Calculated properties

* V4WMn5 in P4/mmm: DFT-r2SCAN atomic volume 13.3 Å³ per atom
* YAgSnS₃ in #12: DFT-r2SCAN atomic volume 22.6 Å³ per atom
* La₈P₃OSe₄ in #166: r2SCAN+rVV10 atomic volume 26.5 Å³ per atom
* Y₅CoTe₂ in #62: r2SCAN+rVV10 atomic volume 26.4 Å³ per atom
* CeFeBr6 in P-31m: r2SCAN+U+rVV10 atomic volume 31.8 Å³ per atom
* PaFeCoH₆ in #187: DFT-r2SCAN atomic volume 7.5 Å³ per atom
* Yb₂CoRhO₆ in #12: r2SCAN+U atomic volume 10.8 Å³ per atom
* Ta4Nb3V in P4/mmm: DFT-r2SCAN atomic volume 17.6 Å³ per atom
* C₂H₃ClCuN in #62: r2SCAN+rVV10 atomic volume 12.1 Å³ per atom [observed: volume = 13.11 Å³/atom (diffraction)]
* Pb₄Po₃I₂ in #12: r2SCAN+rVV10 atomic volume 39.0 Å³ per atom
* TlEuMnS₃ in #11: DFT-r2SCAN atomic volume 23.9 Å³ per atom
* HfTi₂CuN in #123: DFT-r2SCAN atomic volume 14.4 Å³ per atom
* CsK₂PbCl₅ in #71: r2SCAN+rVV10 atomic volume 35.0 Å³ per atom
* Ti₃N₂ in #167: DFT-r2SCAN atomic volume 11.1 Å³ per atom
* ScHfAu in #99: DFT-r2SCAN atomic volume 20.6 Å³ per atom
* PmZnSbO in #129: DFT-r2SCAN atomic volume 20.5 Å³ per atom